Calculated properties

When X1-Lu$_{2}$SiO$_{5}$ is calculated with DD-r²SCANH, the computed largest eigenvalue gap in the neighborhood of the Fermi level is 7.750 eV and the computed HOMO-LUMO energy gap ΔE$_{HL}$ is 7.750 eV. As measured, Lu2SiO5 (C2/c) has an optical gap of 6.6 eV (8 K).

We ran WC on Co$_{2}$FeNi in No. 25 (remark: doubtful: it includes the strain energy of another functional's geometry) and found that its mixing energy relative to CoNi and CoFe in the P-6m2 structure is -51.25 meV atom⁻¹.

We ran r²SCAN on the (110) surface of Hf3TaMn4 in P4/mmm (6.6 Å film) (remark: doubtful) and found that its work function φ is 4.43 eV.

When a (100) slab of ordered LaP$_{0.8}$As$_{0.2}$ in No. 71 (8.5 Å slab) is calculated with HISS+SOC (remark: doubtful: this k-mesh is coarse for a metal), the EA is 2.99 eV.

We ran HSE06 on a (010) slab of laurionite-type SrHOI (8.4 Å slab) and found that its distance between the top and bottom atomic planes of the slab is 8.399 Å and its minimum nearest-neighbour distance is 0.955 Å.

When the Sb$_{\mathrm{Bi}}$ defect (site 2 of 2) in LiIrBi$_{2}$O$_{6}$ in No. 146 (site fraction 1/6) is calculated with r²SCAN+SOC (remark: doubtful: it includes the strain energy of another functional's geometry), the ΔE$_{sub}$ is -0.53 eV.

When the V$_{\mathrm{Ge}}^{0}$ defect (next to 1 Ge and 4 Ru) in La$_{2}$Ru$_{3}$RhGe$_{4}$ in No. 115 (supercell size: 30 atoms, reference: pure elements) is calculated with BEEF-vdW (remark: doubtful: it includes the strain energy of another functional's geometry), the E$_{f}$ is 3.48 eV.

We ran HSEsol on MgCu$_{2}$ in No. 194 and found that its density of states within about 0.4 eV of the Fermi energy is 0.290 states/eV per atom.

We ran r²SCAN+D3(BJ)-ATM on a (11-20) slab of Na$_{2}$Li$_{2}$CaBi$_{2}$ in No. 166 (12.3 Å slab) and found that its γ$_{surf}$ is 0.58 J/m2.

When a (11-20) slab of InBSb$_{2}$ in No. 156 (8.1 Å slab) is calculated with r²SCAN+D3(BJ) (remark: doubtful: it includes the strain energy of another functional's geometry), the γ$_{surf}$ is 0.28 J/m2.

When Sc$_{3}$Ag$_{3}$InSe$_{8}$ in No. 166 is calculated with LDA, the density of states within about 0.4 eV of the Fermi energy is 0.430 states/eV per atom.

When the Ru$_{\mathrm{Rh}}$ defect in Sc$_{3}$Rh$_{2}$In$_{3}$ in No. 189 (site fraction 1/6) is calculated with r²SCAN+SOC, the density of states within about 0.4 eV of the Fermi energy is 0.600 states/eV per atom.